{"formula": "tetragonal Ge1 Mn3", "sg": "#139", "case": "neutral germanium vacancy, supercell of 32 atoms, under manganese-rich conditions", "xc": "DFT (PBEsol)", "defect formation energy [eV]": 2.94}
{"formula": "monoclinic Hf1 Se6 Ta1 Zr1", "sg": "#8", "xc": "rMGGAC", "calculated bandgap energy [eV]": 0.00}
{"formula": "Ca5Bi3O12", "sg": "P-62m", "case": "neutral Bi interstitial, 40-atom cell", "xc": "r2SCAN-L", "density of electronic states g(E) within roughly 0.4 eV on either side of the Fermi level [states/eV per atom]": 0.160}
{"formula": "tetragonal Hf2 Rh1 Ru1", "sg": "#123", "xc": "vdW-DF3-opt2", "Debye temperature ΘD from the average sound velocity [K]": 274.4}
{"formula": "monoclinic Co4 Ir1 Ru2 Ti1", "sg": "#12", "xc": "DFT (PBEsol)", "density of electronic states g(E) within roughly 0.4 eV on either side of the Fermi level [states/eV per atom]": 1.273}
{"formula": "TiNb4Mo5", "sg": "P4/mmm", "xc": "hybrid DFT (HSE06)", "density of electronic states g(E) within roughly 0.2 eV on either side of the Fermi level [states/eV per atom]": 0.740}
{"formula": "orthorhombic ordered MnP₀.₅As₀.₅", "sg": "#31", "xc": "DFT (PBEsol)", "density of electronic states g(E) within roughly 0.2 eV on either side of the Fermi level [states/eV per atom]": 0.544, "spin polarization ratio near the Fermi energy [%]": -51.15, "shear modulus (VRH average) [GPa]": 114.9, "VRH-averaged elastic modulus E [GPa]": 283.2, "max. atomic spin moment ms [Bohr magnetons]": 1.564, "Voigt-Reuss-Hill Poisson ratio ν_VRH": 0.232}
{"formula": "tetragonal ordered Zr₀.₆Ti₀.₄N", "sg": "#139", "case": "(110) surface plane, d_slab = 8.9 Å", "xc": "r2SCAN+D3(BJ)-ATM", "density of electronic states g(E) within roughly 0.2 eV on either side of the Fermi level [states/eV per atom]": 0.416}
{"formula": "orthorhombic Cs1 K1 Sn1 Zn1", "sg": "#40", "xc": "DFT (LDA)", "remark": "doubtful: it includes the strain energy of another functional's geometry", "ΔEf [eV/atom]": -0.15}
{"formula": "orthorhombic Ge3 N8 Zr3", "sg": "#44", "case": "neutral interstitial lithium atom, 28-site supercell, all Δμ = 0 relative to the elemental phases", "xc": "rMS-RPBEl", "remark": "doubtful: it includes the strain energy of another functional's geometry", "defect formation energy [eV]": -0.47}
{"formula": "monoclinic Re1 S4 Zr1", "sg": "#12", "xc": "hybrid DFT (HSE06)", "remark": "doubtful: it includes the strain energy of another functional's geometry", "ΔEf [eV/atom]": -0.98}
{"formula": "cubic Fe1 Ir1 Ru1 Si1", "sg": "#216", "case": "(110) surface plane, d_slab = 8.3 Å", "xc": "DFT (PBEsol)", "surface energy γ [J/m²]": 2.19}
{"formula": "Te", "sg": "P3121", "xc": "hybrid DFT (HSE06)", "calculated maximum gap around the Fermi energy [eV]": 0.852, "calculated energy separation between the highest filled and lowest empty states [eV]": 0.852, "lab value": "band gap = 0.33 eV"}
{"formula": "KPF6", "sg": "R-3", "case": "(11-20) surface, 7.3 Å film", "xc": "DFT (PBEsol)", "surface energy γ [J/m²]": 0.07}
{"formula": "tetragonal Al3 Fe4", "sg": "#139", "xc": "MACE-MPA-0 (machine-learned potential)", "volume [Å3/atom]": 12.6}
{"formula": "orthorhombic Ba2 Bi2 Sn1", "sg": "#36", "case": "(100) surface plane, d_slab = 4.7 Å", "xc": "DFT (PBEsol)", "surface energy γ [J/m²]": 0.48}
{"formula": "triclinic Al2 Br2 I4 Sn1", "sg": "#1", "xc": "HSE06+D3", "nearest-neighbor distance averaged over Br atoms [Å]": 2.329}
{"formula": "TiAu4", "sg": "I4/m", "case": "(100) surface, 9.7 Å film", "xc": "DFT (r2SCAN)", "E_vac − EF [eV]": 5.04}
{"formula": "monoclinic Cl6 In1 K4 Tl1", "sg": "#12", "xc": "MACE-MPA-0 (machine-learned potential)", "shear modulus (VRH average) [GPa]": 8.36, "VRH-averaged elastic modulus E [GPa]": 21.61, "highest zone-center phonon frequency of the computed cell [1/cm]": 143.1, "alloy formation enthalpy from the Immm parent compounds K₂TlCl₃ and K₂InCl₃ [meV per atom]": 0.066, "Voigt-Reuss-Hill Poisson ratio ν_VRH": 0.292, "polycrystalline longitudinal sound velocity [km s⁻¹]": 3.179}
{"formula": "trigonal Fe1 O6 Pd2", "sg": "#162", "case": "sheet, 3-layer", "xc": "rVV10", "max. atomic spin moment ms [Bohr magnetons]": 1.665}
{"formula": "monoclinic Mo1 N6 Sc5", "sg": "#12", "case": "substitutional phosphorus impurity at the nitrogen site (site 2 of 2), 1 in every 18 substituted", "xc": "hybrid DFT (HSE06)", "remark": "doubtful: the cells may differ in a second way, such as a distortion that only some of them made, so their differences needn't come from the stated change", "density of electronic states g(E) within roughly 0.4 eV on either side of the Fermi level [states/eV per atom]": 0.171}
{"formula": "orthorhombic Al1 C1 Co2 Y1", "sg": "#63", "case": "(100) surface plane, d_slab = 3.8 Å", "xc": "DFT (r2SCAN)", "E_vac − EF [eV]": 3.93}
{"formula": "RbAuZnS2", "sg": "Cmme", "case": "neutral Zn-on-Au antisite, 30-atom cell, from the pure elements", "xc": "r2SCAN+D3(BJ)-ATM", "defect formation energy [eV]": 1.12}
{"formula": "tetragonal Ca1 Ga3 Zn1", "sg": "#119", "case": "(100) surface plane, d_slab = 4.2 Å", "xc": "DFT (LDA)", "remark": "doubtful", "density of electronic states g(E) within roughly 0.2 eV on either side of the Fermi level [states/eV per atom]": 0.449}
{"formula": "triclinic Cl1 Hg1 Te1", "sg": "#2", "case": "sheet, 4-layer", "xc": "r2SCAN+D3(BJ)+SOC", "cleaving energy [J/m²]": 0.40}
{"formula": "Zr2CrIr2CuAl2", "sg": "P-4m2", "case": "Pt substituting for Ir (site 2 of 2), 1 in 8", "xc": "r2SCAN+rVV10", "density of electronic states g(E) within roughly 0.4 eV on either side of the Fermi level [states/eV per atom]": 0.351, "spin polarization ratio near the Fermi energy [%]": 51.38, "net μ_spin per cell [Bohr magnetons]": 12.99, "max. atomic spin moment ms [Bohr magnetons]": 3.404}
{"formula": "tetragonal ordered Pt₂Ge₀.₅Si₀.₅", "sg": "#123", "case": "substitutional arsenic impurity at the germanium site, 1 in every 4 substituted", "xc": "hybrid DFT (HSE06)", "density of electronic states g(E) within roughly 0.4 eV on either side of the Fermi level [states/eV per atom]": 0.213}
{"formula": "orthorhombic P1 Sc3", "sg": "#62", "case": "(010) surface plane, d_slab = 8.3 Å", "xc": "hybrid DFT (HSE06)", "remark": "doubtful: it includes the strain energy of another functional's geometry", "surface energy γ [J/m²]": 1.57}
{"formula": "rhombohedral As1 Ba2 Ge1 Pd6", "sg": "#166", "case": "(112̄0) surface plane, d_slab = 13.3 Å", "xc": "DFT (r2SCAN)", "mean nearest-neighbor separation [Å]": 2.606, "film thickness (nucleus to nucleus) [Å]": 12.48, "shortest interatomic distance d_min [Å]": 2.440}
{"formula": "orthorhombic Au2 Ba1 Ge1 Te4", "sg": "#23", "xc": "DFT (r2SCAN)", "ΔEf [eV/atom]": -0.60}
{"formula": "monoclinic Ga3 Mg4 Pt2", "sg": "#12", "case": "(001) surface plane, d_slab = 10.9 Å", "xc": "EV93", "E_vac − EF [eV]": 3.38}
{"formula": "orthorhombic Au1 La2 Ni2", "sg": "#65", "case": "(100) surface plane, d_slab = 7.8 Å", "xc": "HSEsol", "calculated bandgap energy [eV]": 0.00}